Simulation summary

We ran PBE+U on KV2F7 (Cmmm) and found that its atomic volume is 13 Å³/atom.
We ran MEAM (force field) on TiAl (P-6m2) (external pressure of 12 GPa) and found that its atomic volume is 15 Å³/atom.
When Heusler LiAg2In is calculated with WC, the atomic volume is 17 Å³/atom. Experimentally, LiAg2In (Fm-3m) has a volume of 17.72 Å³/atom (diffraction).
We ran DFT (PBE) on ZrNb3O8 (Pmm2) and found that its atomic volume is 19 Å³/atom.
We ran PET-OMAD-S+D3(BJ) (machine-learned potential) on 2H-SnS2 (P-3m1) (+0.8% biaxial strain in the (0001) plane) and found that its atomic volume is 21 Å³/atom.
When zincblende SnGe (external pressure of 3 GPa) is calculated with PET-OMat-S (machine-learned potential), the atomic volume is 28 Å³/atom.
We ran SevenNet-0 (machine-learned potential) on K2VBiO6 (P4/mmm) (external pressure of 4 GPa) and found that its atomic volume is 13 Å³/atom.
We ran PET-MAD-S 1.6 (machine-learned potential) on rutile RuO2 (biaxial ε∥ = +2.4%, (001) plane) and found that its atomic volume is 11 Å³/atom. Experimentally, unstrained RuO2 (P42/mnm) has a volume of 10.46 Å³/atom (diffraction).
When Li3Fe3MnO8 (R-3m) is calculated with PBE+U, the atomic volume is 10 Å³/atom.
We ran PET-OMAD-S (machine-learned potential) on GeCSi4N8 (R3m) and found that its atomic volume is 9 Å³/atom.
When Ga2AsP (Cm) (+2% uniaxial strain along [001]) is calculated with PET-OMat-S (machine-learned potential), the atomic volume is 23 Å³/atom.
When CuSnZn2O4 (C2/m) (biaxial ε∥ = +0.75%, (001) plane) is calculated with PET-OMat-S (machine-learned potential), the atomic volume is 13 Å³/atom.